With PBEsol, we obtain for CaCu5-type Co5Y (+2% uniaxial strain along [11-20]) a cell volume per atom of 13.2 Å³/atom. Measurements on unstrained Co5Y (P6/mmm) find a volume of 13.88 Å³/atom (diffraction).
With PET-OMat-S (machine-learned potential), we obtain for Mg3La3CoPd2 [P-62m] a cell volume per atom of 23.5 Å³/atom.